DFT results

RuO2 (Pa-3) by revPBE -> cell parameter a 4.899 Å [measured: a = 4.859 Å (time-of-flight neutron powder diffraction)]
columbite-type Nb2NiO6 by BLYP -> Ni spin moment 1.55 μ_B
Sc5Pb3 (P63/mcm) by DFT-HSE06 -> magnetic moment per atom 0.0 μB/atom
CuSe3Br (Pmna) by optB86b-vdW -> bulk modulus 23 GPa
IrAs3 (Im-3) by BLYP -> cell parameter a 8.750 Å [measured: a = 8.467 Å]
ZrCuCsS3 (Cmcm), structure from r2SCAN relaxation by r2SCAN0 -> calculated band gap 2.4 eV [measured: band gap = 1.42 eV (diffuse reflectance)]
Cu2PbO2 (C2/c), structure from r2SCAN relaxation by PBEsol-1/2 -> calculated band gap 2.3 eV [measured: band gap = 1.7 eV (powder, optical measurement)]
ZrS3 (P2_1/m) by OFR2 -> cell parameter a 5.126 Å, lattice parameter b 3.623 Å, c 9.077 Å, crystallographic angle β 98.17 degrees [measured: a = 5.124, b = 3.624, c = 8.98 Å (diffraction, on the paper's own axes)]
Fe2Ca3Si3O12 (Ia-3d) by r2SCANh (remark: in its own antiferromagnetic order) -> magnetic moment per atom 0.0 μB/atom
2H-MoSe2 (P63/mmc) by DFT-r2SCAN -> bulk modulus 36 GPa [measured: bulk modulus = 45.7 GPa (2H, high-pressure X-ray diffraction)]
ErBiW2O9 (Pnma), on the r2SCAN structure by PBEsol-1/2 (remark: 4f levels left out) -> calculated band gap 4.5 eV
cubic Laves phase Al2La by PBE+D3 -> shear modulus of a randomly oriented polycrystal 49.5 GPa, isotropic Young's modulus 121 GPa, aggregate Poisson's ratio 0.220, elastic stiffness constant C11 149 GPa, elastic stiffness constant C12 33.5 GPa, elastic stiffness constant C13 33.5 GPa [measured: C11 = 144 GPa]
ZrCuRbSe3 (Cmcm) by revPBE -> cell parameter a 3.965 Å, lattice parameter b 15.974 Å, c 10.337 Å [measured: a = 3.895 Å (single crystal, 293 K, single-crystal X-ray diffraction, on the paper's own axes)]
chromite (Cr2FeO4) by revPBE+D3 (remark: D3 may have made this false) -> Fe spin moment 3.09 μ_B, Cr spin moment 2.34 μ_B
cryolite-type YK3F6 (P2_1/c) by HSEsol (remark: the highest polar mode's) -> TO(Γ) frequency 420 cm⁻¹
B1 NaI, geometry optimized at the r²SCAN+rVV10 level by AFQMC, under hydrostatic pressure (remark: in a supercell of 8 atoms, carried to the infinite crystal by the RPA) -> bulk modulus 18 GPa [measured: bulk modulus = 15.1 GPa (rocksalt, 293 K)]
orthorhombic PdSe2 by r2SCAN0 -> highest Γ-point phonon frequency including LO-TO splitting 293 cm⁻¹
red bronze Mo3KO9 (C2/m) by SCAN -> Mo spin moment 0.00 μ_B
Heusler Co2MnSi (Fm-3m) by revTPSS -> E_f -0.6 eV per atom [measured: formation enthalpy = -169 kJ/mol (at 298 K, by direct synthesis calorimetry)]
InTiNi2 (Fm-3m) by r2SCAN+D3 -> cell parameter a 6.033 Å [measured: a = 6.099 Å (Cu2MnAl type)]
hexagonal GaInO3 (P6_3/mmc) by revTPSS -> cell parameter a 3.346 Å, c 12.082 Å [measured: a = 3.31, c = 12.039 Å (database record of J. Inorg. Nucl. Chem. 30)]
åkermanite (MgCa2Si2O7) by HSEsol -> E_f -3.1 eV per atom [measured: formation enthalpy = -3875.2 kJ/mol, or -3.347 eV/atom (298 K)]
calcite (CaCO3) by B3LYP (remark: of the electrons alone, at long wavelengths) -> optical refractive index 1.59, optical anisotropy Δn 0.160 [measured: refractive index = 1.58 (powder, average over orientations), size of the birefringence = 0.172 (calcite, at 589 nm)]
KOH (P2_1/c) by LAK -> cell volume per atom 14 Å3/atom [measured: volume = 14.04 Å³/atom (diffraction)]